GGA-PBEsol predicts that SnY2N2 [I4/mmm] has a formation energy of -1.32 eV atom⁻¹.

r²SCAN gives AuLa2Si3 [P-6m2] a N(E) within ~0.2 eV of E_F of 0.521 states/eV per atom, a ħω_p (directional average) of 3.921 eV, an ω_p (basal plane) of 4.615 eV, a Drude plasma energy ħω_p along the c axis of 1.881 eV, a ⟨ρλ⟩ (orientational average) of 18.12 10⁻¹⁶ Ω m² and a (ρλ)_ab of 13.52 10⁻¹⁶ Ω m².

PET-OMat-S (machine-learned potential) gives Pt3NiTa6 [Amm2] (-1.5% (100) biaxial strain) an energy difference ΔE with respect to the unstrained lattice of 9.570 meV per atom and a half-trace of the in-plane stress tensor (compression negative) of -6.254 GPa.

Experiment gives unstrained Cu2SiS3 (Cc) a band gap of 2.56 eV (powder). PBE0-1/3 predicts that Cu2SiS3 [Cmc21] (-3% (001) biaxial strain) has a calculated lowest direct bandgap of 3.853 eV, an energy difference ΔE with respect to the unstrained lattice of 16.55 meV per atom and a half-trace of the in-plane stress tensor (compression negative) of -5.120 GPa.

GGA-PBEsol predicts that MnMo2Fe [F-43m] has a magnetization M of 0.77 μ_B/atom.

r²SCAN predicts that Na4H3F [I4/mmm] has a volume per atom of 13.3 Å³/atom.

DD-r2SCANH predicts that CdMgZnSSe2 [Cc] (+1.5% uniaxial strain along [010], other dimensions held) has a calculated VBM–CBM gap of 3.19 eV.

r2SCAN+D3(BJ) predicts that VClBr3 [Pmn21] (at p = 4 GPa) has a calculated VBM–CBM gap of 0.23 eV.

TASK gives GaIn3Mg2O8 [R-3m] an electron effective mass of 0.33 m0.

GGA-PBEsol predicts that Si5C3 [R3m] (-1% uniaxial deformation along [0001]) (remark: without LO-TO splitting) has a highest phonon wavenumber at q = 0 (without LO–TO splitting) of 861 1/cm.

r2SCAN+rVV10 gives Hf4Se7S [Cm] (remark: doubtful) an electron effective mass of 0.56 m0.

GGA-PBEsol predicts that Li2BaHfO4 [I-42m] has a lowest Γ-point phonon frequency excluding acoustic modes (imaginary reported as negative) of 128.2 1/cm, a one-third of the trace of the high-frequency dielectric tensor of 3.715, a n_avg (long-wavelength limit, mean over directions) of 1.927 and a birefringence Δn (n_e − n_o) of 0.046.

As measured, AlB2 (P6/mmm) has a formation enthalpy of -67 kJ/mol (hexagonal). r²SCAN gives AlB2 (aluminium diboride) [P6/mmm] a formation energy of -0.04 eV atom⁻¹.

GW (G0W0 from HSE06) gives SnRhZrLi [F-43m] (-0.75% (001) biaxial strain) a calculated lowest direct bandgap of 2.312 eV.

DFT-LDA gives Mg2NaKAs2 [P4mm] a calculated lowest direct bandgap of 1.028 eV.

GGA-PBEsol gives Sn2Ca3SrO8 [Pm] a formation energy of -2.55 eV atom⁻¹.